Computed values

1. Zn$_2$Mn$_3$O$_8$ (#186): PBEsol calculated maximum bandgap in the neighbourhood of the Fermi energy 0.640 eV, calculated energy of the lowest unoccupied state relative to the highest occupied state 0.640 eV
2. SrPbTi$_2$O$_6$ (#25), N$_{\mathrm{O}}$ defect (site 4 of 4), doped with 16.7% nitrogen: HSEsol (remark: doubtful) calculated maximum bandgap in the neighbourhood of the Fermi energy 1.734 eV; vs experiment: Pb0.5Sr0.5TiO3 (alloy): optical gap = 3.55 eV (film)
3. Cd$_2$Zn$_4$S$_3$Te$_3$ (#8), neutral Va$_{\mathrm{Te}}$ defect (site 1 of 3), 36 atoms per supercell: PBE0@PBE calculated maximum bandgap in the neighbourhood of the Fermi energy 2.646 eV, calculated energy of the lowest unoccupied state relative to the highest occupied state 2.646 eV
4. Al$_3$V$_3$N$_8$ (#146): HSEsol calculated maximum bandgap in the neighbourhood of the Fermi energy 1.066 eV, calculated energy of the lowest unoccupied state relative to the highest occupied state 1.066 eV
5. Zn$_4$GeSiO$_8$ (#82), neutral O$_{\mathrm{i}}$ defect, 42 atoms per supercell: LDA calculated maximum bandgap in the neighbourhood of the Fermi energy 1.721 eV, calculated energy of the lowest unoccupied state relative to the highest occupied state 1.721 eV
6. MgZnO2 (P3m1), neutral Mg vacancy, under +2% of biaxial strain in the (0001) plane, 36-atom cell: HSE06+D3(BJ)-ATM calculated maximum bandgap in the neighbourhood of the Fermi energy 2.759 eV, calculated energy of the lowest unoccupied state relative to the highest occupied state 0.297 eV, M$_{tot}$ per cell 2 Bohr magnetons, largest local spin magnetic moment μ$_{spin}$ 0.458 Bohr magnetons; vs experiment: MgZnO2 (alloy, P63mc): band gap = 4.5 eV (film)
7. indium monosulfide (#58), Cd$_{\mathrm{In}}$ defect, 1 out of 16: r2SCAN calculated maximum bandgap in the neighbourhood of the Fermi energy 1.382 eV, calculated energy of the lowest unoccupied state relative to the highest occupied state 0.000 eV; vs experiment: undoped InS (β, orthorhombic, Pnnm): band gap = 2.07 eV (indirect)
8. Mg$_2$CdZn$_3$O$_6$ (#146), neutral Va$_{\mathrm{Mg}}$ defect (site 2 of 2), 24 atoms per supercell: HSE06+D3(BJ) calculated maximum bandgap in the neighbourhood of the Fermi energy 1.594 eV, calculated energy of the lowest unoccupied state relative to the highest occupied state 0.056 eV, M$_{tot}$ per cell 2 Bohr magnetons, largest local spin magnetic moment μ$_{spin}$ 0.407 Bohr magnetons
9. tantalum pentoxide (#55): PBE calculated maximum bandgap in the neighbourhood of the Fermi energy 3.027 eV, calculated energy of the lowest unoccupied state relative to the highest occupied state 3.027 eV; vs experiment: Ta2O5 (phase not stated): band gap = 3.9 eV
10. Mg$_2$ZnO$_3$ (#164), F$_{\mathrm{O}}$ defect (next to 3 Mg and 3 Zn), biaxial ε$_∥$ = +3% in (0001) ({111} in cubic indices), 1/12 substitution: LDA calculated maximum bandgap in the neighbourhood of the Fermi energy 2.417 eV, calculated energy of the lowest unoccupied state relative to the highest occupied state 0.000 eV
11. C$_3$Si$_3$N$_8$ (#6): PBE0@PBE calculated maximum bandgap in the neighbourhood of the Fermi energy 4.568 eV, calculated energy of the lowest unoccupied state relative to the highest occupied state 4.568 eV
12. Cd$_2$HgF$_6$ (#164), Cu$_{\mathrm{Cd}}$ defect, 1 out of 8: HSE06 calculated maximum bandgap in the neighbourhood of the Fermi energy 3.747 eV, calculated energy of the lowest unoccupied state relative to the highest occupied state 3.747 eV, M$_{tot}$ per cell 1 Bohr magnetons, largest local spin magnetic moment μ$_{spin}$ 0.848 Bohr magnetons